First-principles data

r2SCANh predicts that Sr7Cu16VSi8Se32 (P1) has a computed band gap of 2.00 eV.

DFT (r2SCAN) gives 6H-CaAlSi (P63/mmc) a mean E_vac for a set of vacancies of 1.19 eV.

DFT (r2SCAN) gives ThIrPt2B (P4mm) a volume per atom of 16.4 A^3/atom.

r2SCAN, against HSE06's band edges gives interstitial nitrogen in Sr₂Ga₂O₅ (No. 61) a donor ionization energy of 2.57 eV, an energy of the defect's acceptor level (E_VBM = 0) of 3.01 eV and a deepest defect level measured from the nearest band edge of 2.25 eV.

r2SCAN+rVV10 gives ordered CdTe₀.₇₅Se₀.₂₅ (No. 25) a volume per atom of 33.0 A^3/atom.

DFT (r2SCAN) gives U₂Tc (No. 65) a magnetic moment of 0.09 μB per atom.

DFT (r2SCAN) gives the (510) facet of Mn₄Co₅Ga (No. 12) a ΔE_ads of undissociated N₂ at the r²SCAN level of -0.99 eV.

DFT (r2SCAN) gives AgZn₂O(BO₃) (No. 14) a heat of formation of -1.60 eV per atom.

DFT (r2SCAN) predicts that the (010) facet of Mg₈Hg₄Zn₄SeS₁₅ (No. 8) (remark: perhaps lowered by a distortion) has a specific surface energy of 0.78 J/m2.

hybrid DFT (HSE06) predicts that Li24Nb7SbO32 (R3m) has a computed band gap including spin-orbit coupling of 5.66 eV, a ρ of 4.07 g/cm^3 and an energy above the convex hull of competing phases of 2 meV atom⁻¹.

hybrid DFT (HSE06) gives LiGe₂N₃ (No. 36) a computed Eg (direct) of 4.38 eV and a computed band gap including spin-orbit coupling of 4.38 eV. In the lab, LiGe2N3 (Cmc21) shows a band gap of 3.9 eV (powder, diffuse reflectance) and a band gap of 4.16 eV.

r2SCAN+rVV10 predicts that Hg8Cd7RhTe8Se8 (P1) has a maximum local magnetic moment of 1.55 μB, a spontaneous magnetization of 0.00 T and a FM stabilisation energy against the most favourable competing order of -19 meV per magnetic atom.

DFT (r2SCAN) predicts that the (001) facet of Tb₂PdGe₂ (No. 12) has a specific surface energy of 1.17 J/m2.

DFT (r2SCAN) gives Ta₄VGe₃ (No. 140) a bulk modulus K of 202 GPa.

DFT (r2SCAN) gives SrRh2P2 (I4/mmm) a ρ of 6.40 g/cm^3, an energy above the convex hull of competing phases of 50 meV atom⁻¹, an E_coh of 4.94 eV per atom and an electronic DOS g(EF) of 0.56 per eV per atom.

DFT (r2SCAN) gives delafossite copper scandium oxide (No. 166) a bulk modulus K of 150 GPa.